Calculated properties

Crystal, Space group, System, Functional, Remark, Result, measured
Hf2Zr3Rh3, Immm, -, DFT-PBEsol, -, lattice constant a 3.385 Å; lattice constant b 4.666 Å; lattice constant c 18.36 Å; density 10.76 g/cm³; mean distance to the nearest neighbour 2.773 Å; shortest distance between two atoms 2.769 Å, -
Cu3Zn, I4/mmm, -, DFT (r2SCAN), -, lattice constant a 3.594 Å; lattice constant c 7.375 Å, -
CaCdC2O6, R-3, -, DFT (r2SCAN), -, lattice constant a 4.975 Å; lattice constant c 16.62 Å, -
KTl, P63/mmc, -, DFT (r2SCAN), -, lattice constant a 5.384 Å; lattice constant c 12.41 Å, -
HfZr2S6, -, "Ta at the Hf position (Ta_{Hf}) in a sheet, 1 in 4", DFT (r2SCAN), -, lattice constant a 6.319 Å; height between the outermost atoms 2.902 Å; mean distance from the doped site to its 6 nearest neighbours 2.472 Å; change in area per atom -1.381 %, -
Nb5V, C2/m, "Mo at the Nb position (Mo_{Nb}) (site 3 of 3), 1 in 20", DFT-PBEsol, -, lattice constant a 4.579 Å; lattice constant b 13.58 Å; lattice constant c 3.223 Å; mean distance from the doped site to its 14 nearest neighbours 2.969 Å; change in volume per atom -0.644 %, -
GaAl5N3P3, P3m1, "Sn at the P position (Sn_{P}) (next to 4 Al), 1 in 12", DFT (r2SCAN), -, lattice constant a 3.480 Å; lattice constant c 17.35 Å; mean distance from the doped site to its 4 nearest neighbours 2.533 Å; change in volume per atom 1.304 %, -
Sn2Ge5Se2Te5, Cm, "I at the Se position (I_{Se}) (next to 6 Ge), 1 in 6", DFT (r2SCAN), -, lattice constant a 7.770 Å; lattice constant b 4.209 Å; lattice constant c 24.74 Å; mean distance from the doped site to its 6 nearest neighbours 3.192 Å; change in volume per atom 1.441 %, -
alpha-As2Te3, "C2/m, monoclinic", "Au at the Te position (site 3 of 3), site fraction 1/18", r2SCAN+rVV10, -, lattice constant a 14.13 Å; lattice constant b 4.040 Å; lattice constant c 10.05 Å; mean distance from the doped site to its 3 nearest neighbours 2.755 Å; change in volume per atom -3.047 %, -
Cu2TlAlSe4, I-42m, -, DFT (r2SCAN), -, lattice constant a 5.780 Å; lattice constant c 11.29 Å, -
K3InBr4, I4/mmm, -, hybrid DFT (HSE06), -, lattice constant a 6.668 Å; lattice constant c 13.37 Å; density 3.082 g/cm³; mean distance to the nearest neighbour 3.331 Å; mean distance from K to its 6 nearest neighbours 3.335 Å, -
Cu2ZnGeTe4, I-42m, "Cr substituting for Zn, 1 in 4", DFT (r2SCAN), -, lattice constant a 6.046 Å; lattice constant c 11.95 Å; mean distance from the doped site to its 4 nearest neighbours 2.696 Å; change in volume per atom 0.337 %, -
In4Al2N5As, Cm, "Ga at the Al position (Ga_{Al}) (4-fold site), 1 in 6", DFT (r2SCAN), -, lattice constant a 13.39 Å; lattice constant b 3.442 Å; lattice constant c 8.351 Å; mean distance from the doped site to its 4 nearest neighbours 1.992 Å; change in volume per atom 0.512 %, -
Mg3Se2Te, Cc, -, hybrid DFT (HSE06), -, lattice constant a 7.492 Å; lattice constant b 12.99 Å; lattice constant c 7.482 Å; density 3.465 g/cm³; mean distance to the nearest neighbour 2.613 Å; β of the conventional cell 109.3 °, -
CoGa2, Cmcm, -, DFT (r2SCAN), -, lattice constant a 3.718 Å; lattice constant b 12.57 Å; lattice constant c 10.36 Å; density 8.168 g/cm³; mean distance to the nearest neighbour 2.434 Å; shortest distance between two atoms 2.351 Å, -
La3Ir2, R-3, "Y at the La position (Y_{La}) (14-fold site), 1 in 18", DFT-PBEsol, -, lattice constant a 8.798 Å; lattice constant c 17.10 Å; mean distance from the doped site to its 14 nearest neighbours 3.258 Å; change in volume per atom -0.224 %, -
monoclinic indium orthovanadate, C2/m, "Mn at the In position (Mn_{In}) (site 2 of 2), 1 in 4", DFT (r2SCAN), -, lattice constant a 10.07 Å; lattice constant b 9.311 Å; lattice constant c 7.079 Å; mean distance from the doped site to its 6 nearest neighbours 2.055 Å; change in volume per atom -3.372 %, -
ScInGaN3, P-3m1, "Ti at the Sc position (Ti_{Sc}), 1 in 8", DFT (r2SCAN), -, lattice constant a 3.162 Å; lattice constant c 15.34 Å; mean distance from the doped site to its 6 nearest neighbours 2.178 Å; change in volume per atom -0.502 %, -
Ti2TaNbC2, P3m1, "Hf at the Ta position (Hf_{Ta}) (site 1 of 2), 25% Hf", DFT (r2SCAN), -, lattice constant a 3.096 Å; lattice constant c 19.81 Å; mean distance from the doped site to its 3 nearest neighbours 2.249 Å; change in volume per atom 1.027 %, -
Y2PdAs2, P63mc, "Pt at the Pd position (Pt_{Pd}), 1 in 8", DFT (r2SCAN), -, lattice constant a 4.256 Å; lattice constant c 14.04 Å; mean distance from the doped site to its 3 nearest neighbours 2.476 Å; change in volume per atom -0.014 %, -
BaHfP2, C2/m, -, DFT (r2SCAN), -, lattice constant a 6.866 Å; lattice constant b 3.965 Å; lattice constant c 7.575 Å; density 6.383 g/cm³; mean distance to the nearest neighbour 2.809 Å; mean distance from Hf to its 6 nearest neighbours 2.686 Å, -
AuAg2In, I-4m2, -, DFT (r2SCAN), -, lattice constant a 4.264 Å; lattice constant c 8.070 Å; density 11.94 g/cm³; mean distance to the nearest neighbour 2.935 Å; shortest distance between two atoms 2.935 Å, -
TiIrCo6, P4/mmm, -, DFT (r2SCAN), doubtful, lattice constant a 3.582 Å; lattice constant c 7.412 Å, -
NiAgAl2, P4/mmm, "Fe substituting for Ni, 1 in 8", DFT (r2SCAN), -, lattice constant a 2.899 Å; lattice constant c 6.635 Å; mean distance from the doped site to its 8 nearest neighbours 2.483 Å; change in volume per atom 0.180 %, -
Sn2GeSi, I212121, -, DFT (r2SCAN), -, lattice constant a 6.058 Å; lattice constant b 6.061 Å; lattice constant c 12.09 Å, -
orthorhombic cadmium orthostannate, -, "Co at the Cd position (Co_{Cd}), 1 in 8", DFT (r2SCAN), -, lattice constant a 5.537 Å; lattice constant b 9.875 Å; lattice constant c 3.185 Å; mean distance from the doped site to its 6 nearest neighbours 2.217 Å; change in volume per atom -1.930 %, -
PbFCl-type CaFCl, -, -, hybrid DFT (HSE06), -, lattice constant a 3.883 Å; lattice constant c 6.921 Å, "a = 3.89, c = 6.81 Å (X-ray diffraction)"
NbRh, P4/mmm, "Li at the Nb position (Li_{Nb}), 1 in 16", DFT (r2SCAN), -, lattice constant a 2.855 Å; lattice constant c 3.800 Å; mean distance from the doped site to its 12 nearest neighbours 2.765 Å; change in volume per atom -0.922 %, -
CdHg2Zn2Se5, F222, "As at the Se position (As_{Se}) (next to 2 Hg and 2 Zn), 1 in 15", DFT (r2SCAN), -, lattice constant a 5.900 Å; lattice constant b 5.894 Å; lattice constant c 30.40 Å; mean distance from the doped site to its 4 nearest neighbours 2.484 Å; change in volume per atom -0.304 %, -
ScHf2B6, P-31m, "W at the Hf position (W_{Hf}), 1 in 12", DFT (r2SCAN), -, lattice constant a 5.417 Å; lattice constant c 3.470 Å; mean distance from the doped site to its 12 nearest neighbours 2.487 Å; change in volume per atom -1.089 %, -
NbWIr3Co3, Amm2, -, DFT (r2SCAN), -, lattice constant a 4.314 Å; lattice constant b 5.408 Å; lattice constant c 9.216 Å, -
BaAu2GaGe, Cmme, "Cu at the Ga position (Cu_{Ga}), 1 in 6", DFT (r2SCAN), -, lattice constant a 6.561 Å; lattice constant b 6.578 Å; lattice constant c 10.48 Å; mean distance from the doped site to its 4 nearest neighbours 2.662 Å; change in volume per atom -0.389 %, -